Calculated properties

[HSE06] Ga2AlZn6V3 (C2/m): cell volume per atom = 14 Å3/atom
[AFQMC] ZnO (F-43m): cell volume per atom = 12 Å3/atom; vs measured: ZnO (P63mc): volume 11.90 Å³/atom (293 K, diffraction)
[PBEsol] Cu4Pd (I4/m), +2.25% uniaxial strain parallel to [001]: cell volume per atom = 12 Å3/atom; vs measured: unstrained Cu4Pd (P42/m): volume 12.44 Å³/atom (diffraction)
[optB88-vdW] ScAu4Sn (F-43m): cell volume per atom = 21 Å3/atom